Calculated properties

Ir₄Sc₃HfCa₂ (space group C222); r2SCAN meta-GGA; volume 21.7 Å³ per atom
BI3 (space group P63/m); HSE06+D3 (remark: doubtful: two programs disagree under rev-vdW-DF2); volume 43.7 Å³ per atom; vs measured: volume = 38.48 Å³/atom (diffraction)